Computed values

monoclinic PdCrO2 in C2/m, uniaxially strained by +3% along [010], zero transverse strain by LDA => calculated band gap 0.00 eV; vs experiment: unstrained PdCrO2 (R-3m): band gap = 0 eV (a metal, no gap)
hexagonal HfZr in P-6m2 by r2SCAN (remark: without LO-TO splitting) => highest zone-center phonon 120 cm⁻¹